First-principles data

r2SCAN run on ordered In0.75Ga0.25P (space group #25) finished: effective mass of electrons = 0.09 m_e
PBE run on ordered Sc0.8Ga0.2N (space group #12) finished: effective mass of electrons = 0.31 m_e
PBE run on Mg2TiGeO6 (space group R3), +1% biaxial strain in the (0001) plane, other dimensions held finished: effective mass of electrons = 1.32 m_e
PBEsol run on In2SeS, sheet, +2% uniaxial strain in its plane, at right angles to a shortest lattice vector finished: effective mass of electrons = 0.20 m_e
LDA run on CdZnSSe (space group P3m1), +3.6% uniaxial strain along [0001] (remark: doubtful: the gap is so narrow that the bands may be inverted) finished: effective mass of electrons = 0.06 m_e
PBEsol run on Sc2HfO5 (space group #36) finished: effective mass of electrons = 1.72 m_e
PBE run on CdSnO3 (cadmium metastannate) (space group #62), +2.25% axial strain along [010] at fixed cross-section finished: effective mass of electrons = 0.13 m_e
rev-vdW-DF2 run on Sn7ZnO8 (space group #8), uniaxial strain ∥ [100]: -1% finished: effective mass of electrons = 0.47 m_e
r2SCAN run on YTaO4 (space group I-4m2) (remark: doubtful) finished: effective mass of electrons = 0.51 m_e
PBEsol run on LaTaO4 (lanthanum orthotantalate) (space group #36) finished: effective mass of electrons = 1.48 m_e
PBE run on CdCaF4 (space group #65) finished: effective mass of electrons = 0.57 m_e
PBE run on wurtz-stannite Li2CdSnS4, +3% biaxial strain in (010), no Poisson relaxation finished: effective mass of electrons = 0.27 m_e
PBEsol run on Pb6SSe2Te3 (space group #12), +1.2% isotropic strain within the (001) plane finished: effective mass of electrons = 0.12 m_e
PBE run on GaAl2N3 (space group Immm) finished: effective mass of electrons = 0.37 m_e
PBEsol run on rhombohedral ferric fluoride (space group #167), [11-20], [1-100] shear strain component = +2.25% (remark: doubtful) finished: effective mass of electrons = 5.17 m_e
PBE run on antiferrodistortive strontium titanium trioxide, -3.6% isotropic strain within the (001) plane (remark: doubtful) finished: effective mass of electrons = 0.72 m_e [lab value: unstrained SrTiO3 (I4/mcm): electron mass = 1.5 m_e (single crystal, quantum oscillations)]
PBEsol run on cubic potassium hexabromostannate(IV), -0.8% isotropic strain within the (001) plane finished: effective mass of electrons = 0.28 m_e
GLLB-SC run on SnGeBi4Te8, freestanding sheet, +3% in-plane uniaxial strain perpendicular to the shortest lattice vector finished: effective mass of electrons = 0.13 m_e
GLLB-SC run on ZnO (zinc monoxide) (space group #136) finished: effective mass of electrons = 0.25 m_e [lab value: ZnO (wurtzite, P63mc): electron mass = 0.28 m_e (isotropic)]
AM05 run on AgAlS2 (silver thioaluminate) (space group #156), uniaxial strain ∥ [1-100]: +1% (remark: doubtful) finished: effective mass of electrons = 0.37 m_e
PBEsol run on RbBr2F (space group P4/mmm) finished: effective mass of electrons = 0.35 m_e
GFN1-xTB (tight binding) run on GaB5N6 (space group #189) (remark: doubtful: it relaxed to a cell whose proportions differ from the given one's by over 8%) finished: effective mass of electrons = 1.24 m_e
revPBE+D3(BJ) run on ordered Mg0.5Hg0.5S (space group #160) finished: effective mass of electrons = 0.13 m_e
PW91 run on Sr2HfPbO6 (space group #87) finished: effective mass of electrons = 0.38 m_e